Simulation summary

1. monoclinic hafnium oxide, (110) facet, 7.2 Å thick layer: HSE12 theoretical bandgap energy 5.8 eV [measured: bulk HfO2 (P21/c): band gap 5.9 eV]
2. TiBi2 [Fddd], (100) facet, 4.3 Å thick layer: r2SCAN surface energy σ 0.7 J/m²
3. Mg2Zn4S5Te [P3], neutral Zn-on-Mg antisite (4-fold site), 36-atom cell, from the pure elements: N12 (remark: doubtful: it includes the strain energy of another functional's geometry) E_f 1.1 eV
4. Cd4ZrSc3Bi4 [I-42m]: r2SCAN mass density 7.991 g/cc, mean nearest-neighbor separation 3.022 Å, length of lattice vector a 6.700 Å, unit cell dimension c 14.00 Å, average nearest-neighbor distance around Sc (CN = 12) 3.184 Å, average nearest-neighbor distance around Zr (CN = 12) 3.191 Å
5. Sr2AuZn4Al3 [P-4m2], V_{Al}^0 center (4-fold site), 40-atom cell, μi = μi(pure element): r2SCAN E_f 1.1 eV
6. MgScTiS4 [Imma], Co_{Ti} center, on 1 of 4 sublattice sites: PBEsol+DMFT maximum dynamically screened moment of a d shell in the paramagnetic state 2.031 μ_B, largest instantaneous d-shell moment m_inst 2.150 μ_B
7. NiZnGeO4 [Cmcm]: r2SCAN+SOC (remark: not the ground state) maximum site-projected spin moment 1.699 μ_B, maximum magnitude of the site-projected orbital moment 0.083 μ_B
8. CuMn2Sn2 [P2/c], Bi_{Sn} center (6-fold site), on 1 of 12 sublattice sites: PBEsol substitutional energy 0.8 eV
9. Y2Ge [P31m]: r2SCAN+SOC N(E) within ~0.4 eV of EF 1.089 states/eV per atom
10. lithium orthoniobate (Li3NbO4) [I4/mmm], (100) facet, 10.2 Å thick layer: PBEsol ionization potential 6.2 eV
11. rhombohedral nickel carbide, O_{C} center, on 1 of 8 sublattice sites: LDA (remark: doubtful: it includes the strain energy of another functional's geometry) substitutional energy -1.2 eV
12. ordered Hf0.25Ti0.75Zn [P4/mmm], Hf_{Ti}^0 center (site 1 of 2), periodic cell with 32 atoms: HSE06 theoretical highest occupied to lowest unoccupied eigenvalue gap 0.000 eV
13. NaInP [C2/m], P_{i}^0 center, 36-atom cell, μi = μi(pure element): PET-OMat-S (machine-learned potential) E_f 0.9 eV
14. FeCo5 [P4/mmm], (110) facet, 6.9 Å thick layer: r2SCAN net spin moment 2.0 μB per atom
15. thortveitite-type magnesium pyrophosphate: r2SCAN theoretical bandgap energy 6.4 eV
16. LiSr3IrO6 [R-3c], Ni substituting for Ir, 1 in 4: vdW-DF-cx (remark: doubtful: it includes the strain energy of another functional's geometry) substitutional energy 0.5 eV
17. W2Co [I4/mcm], (101) facet, 11.1 Å thick layer: EAM (force field) surface energy σ 2.7 J/m²
18. ordered Sn0.6Si0.4 [Imm2]: r2SCAN length of lattice vector a 4.306 Å, unit-cell edge length b 21.71 Å, unit cell dimension c 6.062 Å, mass density 4.833 g/cc, mean nearest-neighbor separation 2.561 Å, average nearest-neighbor distance around Si (CN = 4) 2.525 Å
19. Zr4CoAg [P4/mmm], (110) facet, 4.5 Å thick layer: r2SCAN (remark: doubtful) WF 3.7 eV
20. HgZn2Se3 [Cc]: OFR2 (remark: doubtful: it includes the strain energy of another functional's geometry) enthalpy of formation -0.6 eV atom⁻¹
21. TaWSe4 [Pmma], 2D slab, 1-layer: rVV10 cleavage energy Ecl 0.5 J/m²
22. Ba2Sr2P2O [I4/mmm], (100) facet, 4.8 Å thick layer: SG4 theoretical lowest direct band-gap energy E_dir 0.920 eV
23. cubic strontium titanate, Ce_{Ti} center, on 1 of 8 sublattice sites: PBEsol+SOC theoretical widest band gap in the vicinity of the Fermi level 1.767 eV, theoretical highest occupied to lowest unoccupied eigenvalue gap 1.767 eV [measured: undoped SrTiO3 (Pm-3m): band gap 3.2 eV (bulk)]
24. Mn2CoS6 [C2/m]: rVV10 net spin moment 0.6 μB per atom